Simulation summary

Formula  Symmetry  System  lab value  Method  Result
RuSb2O6  P42/mnm  (001) surface  -  DFT (r2SCAN)  E_vac − E_F 4.6 eV
V5MoGe2  P-4m2  -  -  isotropic Eliashberg theory in PBEsol  isotropic Eliashberg T_c 22.5 K
Zr6TiN6H2  R3m  -  -  anisotropic Eliashberg theory in r²SCAN  Tc within anisotropic Migdal-Eliashberg theory at the r2SCAN level 0.0 K
epsilon1-Cu3Ge  -  -  -  DFT (r2SCAN)  theoretical VBM–CBM gap 0.0 eV
Rh4Pd6CdSi5  Pm  -  -  DFT (PBEsol)  ΔH_f -0.7 eV per atom
GaGeAsS  P-6m2  carriers: holes  -  PBEsol, with the gap widened to HSE06's  high-frequency dielectric constant with the band gap corrected to the HSE06 value 8.7; static dielectric constant with the band gap corrected to the HSE06 value 10.4
InGaAl2N4  P-4m2  -  -  DFT (r2SCAN)  bulk modulus B_0 187 GPa
Ga4SnO8  C2/m  -  -  AMSET without the carriers' screening of phonons (r²SCAN's bands fitted to HSE06's, with spin-orbit coupling)  electron mobility at 900 K (AMSET) 17 cm² V⁻¹ s⁻¹; AMSET power factor at 900 K and optimal electron doping 2.5 μW/(cm K²); Seebeck coefficient calculated with AMSET at 900 K and an electron concentration of 10¹⁹ cm⁻³ -263 μV/K; ZT at optimal n-type doping (T = 900 K, assumed κ_L) 0.18; AMSET-calculated n-type mobility at 900 K along the axis with the second-highest mobility 17 cm² V⁻¹ s⁻¹; electron POP scattering rate at 900 K (undoped crystal) 338.1 per ps
Ca2Ru2O7  Ima2  -  -  r²SCAN, with HSE06's ε∞  static dielectric constant 37
Zr3WS8  P312  -  -  r²SCAN+rVV10  cell volume per atom 22 Å^3/atom
Ta2O3F3  Pmna  -  -  DFT (r2SCAN)  density 6.24 g/cm^3; atomization energy per atom 6.61 eV per atom; density of states at the Fermi level 0.209 per eV per atom
Th3N4  I-43d  -  Th3N4 (R-3m): formation enthalpy -1.947 eV/atom (298.15 K, National Bureau of Standards evaluation of thermochemical measurements)  DFT (r2SCAN)  ΔH_f -1.7 eV per atom
CoCr(BO3)2  P2/c  -  -  r²SCAN+U  density 4.56 g/cm^3; formation energy ΔE_cp relative to the most competing phases 35 meV/atom
ThRhPd2  P4/mmm  -  -  r²SCAN+rVV10  ΔH_f -0.9 eV per atom
(010) Cu2SCl surface  Pmn2_1  -  -  DFT (r2SCAN)  specific surface energy 0.2 J/m²
Ca3Mg5Zn10  Cc  -  -  DFT (r2SCAN)  cell volume per atom 19 Å^3/atom